Task: estimate the PBE result for PbSiGe2 (R3m) (-2% biaxial strain in the (11-20) plane) (remark: doubtful: the k-mesh, or the interpolation on it, may be too coarse).
Answer: D(E) averaged from about 0.2 eV below to about 0.2 eV above E_F 0.141 states/eV per atom and Fermi-surface average of v_F 5.717 10⁵ m/s

Task: estimate the PBEsol result for In2Ga5N7 (I-4m2, No. 119) ((001) biaxial strain, ε = -1.6%).
Answer: out-of-plane strain ε_⊥ for the (001) orientation 1.775 %

Task: estimate the r2SCAN result for Ni20B6Sn3 (Fm-3m, No. 225) (+1.5% axial strain in the [111] direction).
Answer: cell volume per atom 10.3 Å³/atom
Experimentally, unstrained Ni20B6Sn3 (Fm-3m) has a volume of 10.26 Å³/atom (diffraction).

Q: What does GFN1-xTB (tight binding) give for wurtzite GaP (P63mc)?
A: The transverse acoustic velocity v_T in polycrystalline form is 3.260 km s⁻¹ and the Debye temperature (elastic) is 381.9 K.
When GaP (F-43m) is measured, the transverse speed of sound is 3.75 km/s. When GaP (zincblende, F-43m) is measured, the Debye temperature is 456 K.

Task: estimate the PBE result for RuNi3Si8 (P4/mmm, No. 123).
Answer: calculated VBM–CBM gap 0.00 eV

Task: estimate the vdW-DF-cx result for Cs2PbGeI6 (Fm-3m, No. 225) ((001) biaxial strain, ε = +2%).
Answer: effective mass of electrons 0.13 m0

Task: estimate the SevenNet-0 (machine-learned potential) result for ordered GaP0.75As0.25 (Cm, No. 8).
Answer: bulk modulus B_0 71 GPa

Q: What does PET-OMat-S (machine-learned potential) give for schafarzikite-type CoSb2O4 (remark: without LO-TO splitting)?
A: The highest optical phonon frequency at Γ is 698 cm⁻¹.

Q: What does SevenNet-0+D3(BJ) (machine-learned potential) give for YGa3N4 (Pm-3m, No. 221)?
A: The cell volume per atom is 11.2 Å³/atom.

Q: What does PBE+D3(BJ) give for Hf2ZrSe6 (P-3m1) (+1.6% biaxial strain in the (0001) plane)?
A: The cell volume per atom is 24.9 Å³/atom.

Task: estimate the r2SCAN result for KThCuS3 (Cmcm).
Answer: formation energy from the elements -1.71 eV per atom

Task: estimate the PBEsol result for zincblende CuCl (F-43m, No. 216) ((110) biaxial strain, ε = -0.75%).
Answer: cell volume per atom 18.9 Å³/atom
Experiment gives unstrained CuCl (F-43m) a volume of 19.90 Å³/atom (diffraction).

Q: What does SevenNet-l3i5 (machine-learned potential) give for Ti4C3N (R-3m)?
A: The cell volume per atom is 10.0 Å³/atom.

Q: What does PBEsol give for TiSiO4 (C2, No. 5) ((001) biaxial strain, ε = +2%)?
A: The strain energy is 8.178 meV per atom and the mean in-plane stress σ_∥ (positive = tensile) is 3.248 GPa.

Task: estimate the PET-MAD-S 1.6+D3(BJ) (machine-learned potential) result for Al3AsSb2 (P3m1, No. 156) ((11-20) biaxial strain, ε = -3%).
Answer: strain energy 18.41 meV per atom and mean in-plane stress σ_∥ (positive = tensile) -3.722 GPa

Task: estimate the PBEsol result for KYIrO4 (I4mm).
Answer: D(E) averaged from about 0.2 eV below to about 0.2 eV above E_F 0.662 states/eV per atom, DOS spin polarization near E_F -29.66 % and max. atomic spin moment m_s 0.246 Bohr magnetons

Q: What does r2SCAN give for Ga3Al3N4As2 (Pmm2, No. 25)?
A: The cell volume per atom is 14.1 Å³/atom.

Q: What does SevenNet-0 (machine-learned potential) give for LaScHf2O7 (Immm, No. 71) (ordered, space group C2, 67% unlike pairs) (remark: doubtful: the cells may differ in a second way, such as a distortion that only some of them made, so their differences needn't come from the stated change)?
A: The formation energy from the elements is -3.53 eV per atom.

Task: estimate the PBE result for CoNiGe2 (Pmc2_1, No. 26).
Answer: lattice parameter a 3.428 Å, b-axis lattice constant 5.944 Å, length of lattice vector c 5.299 Å, crystallographic density D_x 8.087 g/cm3, average distance from each atom to its closest neighbor 2.344 Å and minimum first-shell coordination distance d_min of Ni 2.349 Å

Q: What does SevenNet-0 (machine-learned potential) give for YbZrS2F2 (P4mm)?
A: The formation energy from the elements is -2.60 eV per atom.

Task: estimate the MACE-MPA-0 (machine-learned potential) result for Zr2V3N5 (R-3m, No. 166).
Answer: cell volume per atom 10.1 Å³/atom

Q: What does LAK give for Bi2Ru2O7 pyrochlore?
A: The calculated VBM–CBM gap is 0.00 eV.

Task: estimate the PBEsol result for MnFePtCo5 (Pmmm) (-1.2% uniaxial strain along [001]).
Answer: distance from cobalt to the furthest atom in its first coordination sphere 2.628 Å and mean transverse strain ε_trans 0.244 %

Q: What does SevenNet-l3i5 (machine-learned potential) give for Pt2AgCu5 (Cmmm, No. 65) ((010) biaxial strain, ε = +1.5%)?
A: The strain energy is 2.927 meV per atom and the mean in-plane stress σ_∥ (positive = tensile) is 2.197 GPa.

Q: What does PW91 give for Sc2Ni2N3Cl3 (P-6m2, No. 187)?
A: The net magnetic moment μ is 0.22 μ_B/atom.

Q: What does Stillinger-Weber (force field) give for Cd2HgS2Se (P3m1, No. 156)?
A: The bulk modulus B_0 is 61 GPa.

Q: What does PET-OMat-S (machine-learned potential) give for Na4HgSb2 (R-3m, No. 166) (remark: without LO-TO splitting)?
A: The highest optical phonon frequency at Γ is 179 cm⁻¹.

Q: What does SCAN give for ordered Hf0.4Zr0.6N (I4/mmm, No. 139)?
A: The D(E) averaged from about 0.2 eV below to about 0.2 eV above E_F is 0.305 states/eV per atom.

Task: estimate the HSE06@PBE result for InGaN2 (P63mc) (at 4 GPa).
Answer: calculated E_g (direct) 1.394 eV
In the lab, In0.5Ga0.5N (alloy, wurtzite, P63mc) shows a band gap of 1.75 eV (film, 295 K, optical absorption).

Q: What does PET-MAD-S 1.6 (machine-learned potential) give for BaPd2CSe (P4mm, No. 99)?
A: The formation energy from the elements is -0.27 eV per atom.

Task: estimate the optB88-vdW result for KCuF2 (P4/mmm, No. 123) (remark: doubtful).
Answer: lowest Γ-point phonon frequency excluding acoustic modes (imaginary reported as negative) -224.3 cm⁻¹

Q: What does TPSS give for HFeS2 (Pnnm)?
A: The net magnetic moment μ is 0.22 μ_B/atom.